{"formula": "Ta₃Co₂Cu intermetallic", "sg": "P-3m1", "xc": "DFT (PBEsol)", "K0 [GPa]": 218}
{"formula": "MoRu intermetallic", "sg": "Pmma", "xc": "HSE06 hybrid DFT", "remark": "doubtful: it includes the strain energy of another functional's geometry", "ΔEf [eV per atom]": 0.1}
{"formula": "HfPt2Ga", "sg": "P63/mmc", "case": "+1.5% biaxial strain in the (11-20) plane", "xc": "HSE06 hybrid DFT", "softest optical mode frequency at q = 0 (negative if unstable) [cm-1]": 59.96}
{"formula": "MgZn₄Se₃Te₂", "sg": "Cm", "case": "(001) plane strained biaxially by +1%", "xc": "DFT (PBEsol)", "remark": "doubtful", "mean clamped-ion dielectric constant": 7.497, "long-wavelength refractive index n∞ averaged over polarisation directions": 2.738}
{"formula": "NaSe", "sg": "Immm", "xc": "PET-MAD-S 1.6 (machine-learned potential)", "ΔEf [eV per atom]": -0.9, "experiment": "NaSe (P-62m): formation enthalpy -194.2 kJ/mol"}
{"formula": "beryllium zinc sulfide BeZnS₂", "sg": "P-4m2", "xc": "WC", "ΔEf [eV per atom]": -1.0}
{"formula": "IrPtSn₄ intermetallic", "sg": "P4/mmm", "case": "(001) plane strained biaxially by +0.8%", "xc": "r²SCAN+SOC", "calculated band gap [eV]": 0.0}
{"formula": "SrAg2Al3", "sg": "P6/mmm", "case": "on the lattice of SrPd2Al3", "xc": "LAK", "DOS within ~0.2 eV of EF [states/eV per atom]": 0.267}
{"formula": "KCaBN₂", "sg": "I-4m2", "xc": "N12", "volume per atom [Å³ per atom]": 20}
{"formula": "BSF", "sg": "R3m", "case": "at the lattice parameters of BSeF", "xc": "HSE06+D3(BJ)", "calculated minimum direct energy gap [eV]": 5.258}
{"formula": "CuAgB₂S₄", "sg": "I-4", "case": "(100) plane strained biaxially by +1.2%", "xc": "HSE06+BSE", "589 nm refractive index with excitonic contributions included": 2.882}
{"formula": "La₂AsSe", "sg": "R-3m", "xc": "r2SCAN meta-GGA", "ΔEf [eV per atom]": -2.1}
{"formula": "cadmium tin sulfide CdSnS₃", "sg": "R-3", "xc": "r²SCANh", "calculated minimum direct energy gap [eV]": 1.795}
{"formula": "BaPb4SnS6", "sg": "C2/m", "xc": "PET-MAD-S 1.6 (machine-learned potential)", "K0 [GPa]": 49}
{"formula": "europium disilicide", "sg": "P6/mmm", "xc": "PBEsol+U", "remark": "not the ground state", "DOS within ~0.2 eV of EF [states/eV per atom]": 0.455, "average Fermi velocity [10⁵ m/s]": 5.162, "spin polarization near EF [%]": -11.41, "max. atomic spin moment ms [μ_B]": 6.899}
{"formula": "zirconium rhodium bismuth antimonide Zr₂Rh₂BiSb", "sg": "P-4m2", "xc": "optB88-vdW", "volume per atom [Å³ per atom]": 22}
{"formula": "rock-salt scandium nitride", "xc": "OFR2", "remark": "doubtful: the gap is so narrow that the bands may be crossed or inverted", "calculated minimum direct energy gap [eV]": 1.022, "experiment": "smallest direct gap 2.1 eV (rock-salt)"}
{"formula": "MgCeSn", "sg": "I4/mmm", "case": "+1% biaxial strain in the (100) plane", "xc": "HSE06 hybrid DFT", "volume per atom [Å³ per atom]": 28}
{"formula": "Ge3SeTe2", "sg": "C2/c", "xc": "r2SCAN meta-GGA", "remark": "doubtful: the gap is so narrow that the bands may be inverted", "CBM effective mass [m₀]": 0.04}
{"formula": "layered LiRhO₂", "xc": "DFT (PBEsol)", "remark": "without LO-TO splitting", "highest-frequency Γ mode without LO–TO splitting [cm-1]": 506}
{"formula": "InTe", "sg": "P-3m1", "xc": "rVV10", "remark": "without LO-TO splitting", "highest-frequency Γ mode without LO–TO splitting [cm-1]": 188}
{"formula": "sodium lithium telluride NaLiTe", "sg": "Pnma", "xc": "DFT-LDA", "volume per atom [Å³ per atom]": 23, "experiment": "volume 25.07 Å³/atom (diffraction)"}
{"formula": "CaZrF6", "sg": "R-3", "case": "on the lattice of CaTiF6", "xc": "DFT (PBEsol)", "ε(0)": 6}
{"formula": "Ga₃AlPAs₃", "sg": "Amm2", "case": "(001) plane strained biaxially by -0.75%", "xc": "HSE06 hybrid DFT", "softest optical mode frequency at q = 0 (negative if unstable) [cm-1]": 64.26}